Simulation summary

rev-vdW-DF2 run on orthorhombic GeSe finished: cell volume per atom = 23.6 Å³/atom; vs experiment: volume 22.57 Å³/atom (diffraction)
PET-MAD-S 1.6 (machine-learned potential) run on ordered Hf0.5Zr0.5O2 (space group No. 4) finished: cell volume per atom = 11.7 Å³/atom